Simulation summary

Compound  Symmetry  lab value  Functional  Cell volume per atom [Å3/atom]
CsTa13GaBi4  Pmmm  -  r2SCAN meta-GGA  23.6
PbCu7Mn4AlGe3Se16  P1, No. 1  -  r2SCAN meta-GGA  23.2
CdAl2SnAs4  I-4, No. 82  -  r2SCAN+rVV10  25.1
Na2LiY2B3N6  Pn-3m  -  r2SCAN meta-GGA  12.0
Ca6Bi2S3  C2/m, No. 12  -  r2SCAN+rVV10  30.0
In5As3P2  Imm2, No. 44  -  r2SCAN meta-GGA  27.4
Zr16Au17In15  I-43m, No. 217  -  r2SCAN meta-GGA  22.5
Na2LiPd2  I4/mmm, No. 139  -  r2SCAN meta-GGA  18.8
Al4Mo2O9  P-3c1, No. 165  -  r2SCAN+U  9.6
Rb2CoTe3O12  C2/m, No. 12  -  r2SCAN+U  16.2
KLiSc2Te4  Cmcm  -  r2SCAN+rVV10  28.7
K2PtSb2  Cmcm, No. 63  -  r2SCAN+rVV10  31.9
LiScSiO4  Pnma, No. 62  volume 10.70 Å³/atom (diffraction)  r2SCAN meta-GGA  10.7
InAlSb2  P-4m2, No. 115  -  r2SCAN+rVV10  31.8
Tb6Zr6N11  Cm, No. 8  -  r2SCAN meta-GGA  13.9
EuGe2-type BaSi2  -  volume 25.20 Å³/atom (diffraction)  r2SCAN+rVV10  25.2
paraelectric LiNbO3  R-3c, No. 167  volume 10.29 Å³/atom (diffraction)  r2SCAN+rVV10  10.5
NaLaCo2O5  P2_12_12_1, No. 19  -  r2SCAN+U  12.7
LaTiSbO6  P2/m, No. 10  -  r2SCAN meta-GGA  13.7
Rb2Nb40Sb11Te4I2  Imm2  -  r2SCAN+rVV10  21.5
Ti7In2B12  R-3m, No. 166  -  r2SCAN meta-GGA  10.2
BiNb3O10  P-1, No. 2  -  r2SCAN meta-GGA  12.4
ZrTiN2  R-3m, No. 166  -  DFT (PBEsol)  10.6
MgAlTe2I  I-42d, No. 122  -  r2SCAN+rVV10  34.0
HgZn3O4  P2_1, No. 4  -  r2SCAN+rVV10  12.9
Ta2Se3  P2_1/m, No. 11  -  r2SCAN meta-GGA  20.4
orthorhombic perovskite SrPbO3  -  volume 14.54 Å³/atom (diffraction)  r2SCAN meta-GGA  14.8
LuCdAsSe  P3m1, No. 156  -  r2SCAN+rVV10  25.4
CdSnS2  Pnma, No. 62  -  r2SCAN meta-GGA  25.6
Li2VF6  C2/m, No. 12  -  r2SCAN+rVV10  10.5
CsSbF6  R-3, No. 148  volume 18.62 Å³/atom (diffraction)  r2SCAN meta-GGA  18.1
W3Mo3Ge2Si10  Cmmm, No. 65  -  r2SCAN meta-GGA  13.7